Simulation summary

formula & symmetry & case & measured & method & remark & result \\
\hline
stannite Cu2CdSiTe4 & I-42m & Sc substituting for Cd, 1 in 4 & - & DFT-HSE06 & doubtful: it includes the strain energy of another functional's geometry & substitution energy -0.67 eV \\
ZrTa$_{2}$MoS$_{8}$ & Pmm2 & neutral point defect v$_{\mathrm{S}}$ (next to 1 Ta and 2 Zr), supercell size: 24 atoms & - & r²SCAN+rVV10 & doubtful: the cells may be in different spin or electronic states, so their differences needn't come from the stated change & average DOS within approximately ±0.4 eV of the Fermi level 0.387 states/eV per atom \\
InGaAsSb & P3m1 & - & - & GAM & - & average volume per atom 31.3 Å^3/atom \\
Hf2Se3Te & P3m1 & neutral Hf vacancy (site 3 of 4), 36-atom cell, from the pure elements & - & rMS-RPBEl & doubtful: it includes the strain energy of another functional's geometry & E$_{f}$ 4.10 eV \\
(001) lanthanum orthoantimonate surface & C2/c & d$_{slab}$ = 6.1 Å & - & optB88-vdW & - & CBM depth below vacuum 3.58 eV \\
BaMg$_{2}$AuSi & I4mm & - & - & WC & doubtful: it includes the strain energy of another functional's geometry & formation energy from the elements -0.51 eV per atom \\
In$_{3}$Ti$_{2}$SnO$_{6}$ & C2/m & - & - & DFT (LDA) & - & average DOS within approximately ±0.4 eV of the Fermi level 0.451 states/eV per atom; spin polarisation near the Fermi level 18.93 %; maximum local spin moment 0.664 μ_B \\
skutterudite rhodium triphosphide & - & point defect Ag$_{\mathrm{Rh}}$, 1 out of 8 & - & DFT-HSE06 & - & substitution energy 5.10 eV \\
MgTl$_{2}$ZnF$_{6}$ & P4/mmm & - & - & DFT-HSE06 & - & calculated widest DOS gap near the Fermi level E$_{F}$ 4.925 eV; calculated HOMO-LUMO gap 4.925 eV \\
(001) HgCd$_{2}$ surface & I4/mmm & d$_{slab}$ = 17.3 Å & - & DFT-HSE06 & doubtful: it includes the strain energy of another functional's geometry & specific surface energy 0.76 J/m² \\
CuCNS & P6$_{3}$mc & point defect Ta$_{\mathrm{Cu}}$, 1 out of 8 & undoped CuCNS (P63mc): band gap 3.6 eV & PBE0 & doubtful: the step to a band edge, which was taken from another method's bands, may not hold here & calculated widest DOS gap near the Fermi level E$_{F}$ 0.844 eV; calculated HOMO-LUMO gap 0.844 eV \\
Ag$_{2}$TeI$_{6}$ & - & point defect Sb$_{\mathrm{Te}}$ in a sheet, 1 out of 4 & - & PET-OMat-S (machine-learned potential) & - & substitution energy -0.69 eV \\